First-principles data

Within DFT-r2SCAN, SrCa3MgIn3 [R3m] (R3m order with 25% unlike pairs) is found to have a D(E) averaged from about 0.4 eV below to about 0.4 eV above EF of 0.492 states/eV per atom and an E_rel (reference: R3m ordering, 50% unlike pairs) of 5.216 meV atom⁻¹.

Within DFT-PBEsol, Pt₄Zr₂HfGe₂Si₂ [Immm, orthorhombic] is found to have a D(E) averaged from about 0.4 eV below to about 0.4 eV above EF of 0.321 states/eV per atom, a Voigt–Reuss–Hill shear modulus of 84.71 GPa, a Young's modulus (Voigt–Reuss–Hill average) of 221.8 GPa, a Hill-averaged Poisson ratio of 0.309, a longitudinal acoustic velocity (polycrystalline average) of 4.974 km/s and a polycrystalline shear wave velocity of 2.614 km/s.

Within DFT-r2SCAN, Bi₃In₃Se₇S [R3m, rhombohedral] is found to have a D(E) averaged from about 0.4 eV below to about 0.4 eV above EF of 0.241 states/eV per atom.

Within DFT-r2SCAN, CoTi₂ [Fd-3m, cubic] is found to have a D(E) averaged from about 0.4 eV below to about 0.4 eV above EF of 1.117 states/eV per atom.

Within vdW-DF-cx, NbSe2 [P63/mmc] (+3% uniaxial strain along [1-100]) is found to have a D(E) averaged from about 0.4 eV below to about 0.4 eV above EF of 0.643 states/eV per atom.

Within DFT-r2SCAN, Zr₄NO [I4₁md, tetragonal] ([001] axis strained by -3%, remaining dimensions unchanged) (remark: doubtful: the average over energy may be far from the value at the Fermi level itself, and can even change the other way) is found to have a D(E) averaged from about 0.4 eV below to about 0.4 eV above EF of 0.448 states/eV per atom.

Within DFT-r2SCAN, VZnInF₆ [P312, trigonal] (ferromagnetic (10-11) sheets with alternating magnetization) is found to have a D(E) averaged from about 0.4 eV below to about 0.4 eV above EF of 0.345 states/eV per atom, a maximum atom-resolved spin moment of 1.904 Bohr magnetons and an energy relative to the ferromagnetically initialized configuration of 9.79 meV per V atom.

Within DFT-r2SCAN, VTaSi₆C₈ [Pm, monoclinic] (ε_[100] = -3%, uniaxial) is found to have a D(E) averaged from about 0.4 eV below to about 0.4 eV above EF of 0.196 states/eV per atom, a near-EF spin polarization of 6.37 %, a maximum atom-resolved spin moment of 0.779 Bohr magnetons, a strain-induced change in total energy of 13.37 meV atom⁻¹ and a uniaxial stress σ (positive in tension) of -12.90 GPa.

Within HSE06+D3(BJ), Sn₃HfS₆Te₂ [P3m1, trigonal] is found to have a D(E) averaged from about 0.4 eV below to about 0.4 eV above EF of 0.121 states/eV per atom.

Within DFT-PBEsol, Ti2NbCu12 [I4/m] is found to have a D(E) averaged from about 0.4 eV below to about 0.4 eV above EF of 0.576 states/eV per atom.

Pt₄WMoSi₆ [Pm, monoclinic] (biaxial ε∥ = -3%, (001) plane) was studied in OFR2, where its D(E) averaged from about 0.4 eV below to about 0.4 eV above EF equals 0.221 states/eV per atom.

Within r2SCAN+rVV10, CoSr₂O₃Cl [P4/nmm, tetragonal] (FM) (remark: doubtful: the run may have ended in a false, metastable or unconverged electronic or spin state) is found to have a D(E) averaged from about 0.4 eV below to about 0.4 eV above EF of 0.444 states/eV per atom, a near-EF spin polarization of -70.40 % and a maximum atom-resolved spin moment of 2.515 Bohr magnetons. Measurements on CoSr2O3Cl (P4/nmm) find an ordered moment of 2.82 μB (for Co, 3 K, neutron powder diffraction).

AlCoRhMn [P-42m, tetragonal] was studied in DFT (LDA), where its D(E) averaged from about 0.4 eV below to about 0.4 eV above EF equals 0.592 states/eV per atom, its near-EF spin polarization equals 64.34 %, its maximum atom-resolved spin moment equals 2.912 Bohr magnetons and its configurational energy (F-43m ordering taken as zero) equals 25.59 meV atom⁻¹.

Within DFT-PBEsol, Nb₂Ta₂SiC₂ [R3m, rhombohedral] (R3m configuration, 29% heteroatomic pairs) is found to have a D(E) averaged from about 0.4 eV below to about 0.4 eV above EF of 0.598 states/eV per atom and an E_rel (reference: R3m ordering, 43% unlike pairs) of -6.650 meV atom⁻¹.

Co₄V₃TaGe₄ [P-1, triclinic] was studied in DFT-r2SCAN, where its D(E) averaged from about 0.4 eV below to about 0.4 eV above EF equals 0.716 states/eV per atom and its configurational energy (Pm ordering taken as zero) equals 0.675 meV atom⁻¹.

η-Mn3N2 [I4/mmm] (spins ferromagnetic) was studied in DFT-PBEsol, where its D(E) averaged from about 0.4 eV below to about 0.4 eV above EF equals 0.747 states/eV per atom, its near-EF spin polarization equals -19.19 % and its maximum atom-resolved spin moment equals 2.721 Bohr magnetons. In experiments on Mn3N2 (I4/mmm), the ordered moment is 3.4 μB (for Mn, 11 K, neutron powder diffraction).

ZrPt₃TeSe₇ [P3m1, trigonal] (ε_[11-20] = -3%, uniaxial) was studied in rev-vdW-DF2, where its D(E) averaged from about 0.4 eV below to about 0.4 eV above EF equals 0.311 states/eV per atom, its strain-induced change in total energy equals 6.938 meV atom⁻¹ and its uniaxial stress σ (positive in tension) equals -3.239 GPa.

Within HSEsol+SOC, PbSnIn₂Au₈Sb₄ [Cmmm, orthorhombic] (applied [100]–[010] shear of +3%) is found to have a D(E) averaged from about 0.4 eV below to about 0.4 eV above EF of 0.374 states/eV per atom.

Within TM, PdAuAl2 [C2/m] is found to have a D(E) averaged from about 0.4 eV below to about 0.4 eV above EF of 0.325 states/eV per atom and a ΔE relative to P-3m1 of -170.9 meV atom⁻¹.

Within DFT-HSE06, Pd₁₈W₂MgLi₃ [I4mm, tetragonal] is found to have a D(E) averaged from about 0.4 eV below to about 0.4 eV above EF of 0.532 states/eV per atom.

CdLa₃O₄ [R-3m, rhombohedral] (lattice vectors taken from Cm3CdO4) was studied in DFT-r2SCAN, where its D(E) averaged from about 0.4 eV below to about 0.4 eV above EF equals 0.330 states/eV per atom.

Within DFT-PBEsol, PdPt₂Ca₃Sr [R-3m, rhombohedral] (R-3m configuration, 25% heteroatomic pairs) is found to have a D(E) averaged from about 0.4 eV below to about 0.4 eV above EF of 0.323 states/eV per atom and an E_rel (reference: R3m ordering, 50% unlike pairs) of 16.88 meV atom⁻¹.

Ag2Zn5Al [Pbam] (+1% biaxial strain in the (010) plane) was studied in vdW-DF2, where its D(E) averaged from about 0.4 eV below to about 0.4 eV above EF equals 0.296 states/eV per atom.

Hf₂CuCeN₄ [Cmcm, orthorhombic] was studied in DFT-r2SCAN, where its D(E) averaged from about 0.4 eV below to about 0.4 eV above EF equals 0.313 states/eV per atom, its near-EF spin polarization equals 74.58 % and its maximum atom-resolved spin moment equals 0.621 Bohr magnetons.

Sn₅Mg₂S₅Se₂ [R3m, rhombohedral] was studied in DFT-HSE06, where its D(E) averaged from about 0.4 eV below to about 0.4 eV above EF equals 0.039 states/eV per atom.

Within MS-PBEl, ZrNb3Se8 [R-3m] (+1.2% biaxial strain in the (0001) plane) is found to have a D(E) averaged from about 0.4 eV below to about 0.4 eV above EF of 0.530 states/eV per atom.

Within rev-vdW-DF2, ZrW₃S₇Te [P3m1, trigonal] (under 4 GPa) (remark: doubtful: the average over energy may be far from the value at the Fermi level itself, and can even change the other way) is found to have a D(E) averaged from about 0.4 eV below to about 0.4 eV above EF of 0.163 states/eV per atom.

PtCo₂Mo [I4/mmm, tetragonal] (under 5 GPa) was studied in optB88-vdW, where its D(E) averaged from about 0.4 eV below to about 0.4 eV above EF equals 1.197 states/eV per atom and its maximum atom-resolved spin moment equals 0.690 Bohr magnetons.

Within DFT-r2SCAN, Ti4CoCu8Al3 [P4/mmm] (-1.6% biaxial strain in the (001) plane) is found to have a D(E) averaged from about 0.4 eV below to about 0.4 eV above EF of 0.556 states/eV per atom, a near-EF spin polarization of 0.29 % and a maximum atom-resolved spin moment of 1.813 Bohr magnetons.

Within DFT-r2SCAN, W₂Ta₁₂TiZr [Fm-3, cubic] ([110] axis strained by +3%, remaining dimensions unchanged) is found to have a D(E) averaged from about 0.4 eV below to about 0.4 eV above EF of 0.915 states/eV per atom, a strain-induced change in total energy of 13.09 meV atom⁻¹ and a uniaxial stress σ (positive in tension) of 7.568 GPa.

Within DFT-HSE06, B2Sb4N3P3 [P3m1] is found to have a D(E) averaged from about 0.4 eV below to about 0.4 eV above EF of 0.229 states/eV per atom.

SrCa3Hf4Sb8 [R-3m] (at 6 GPa) was studied in DFT-r2SCAN, where its D(E) averaged from about 0.4 eV below to about 0.4 eV above EF equals 0.193 states/eV per atom.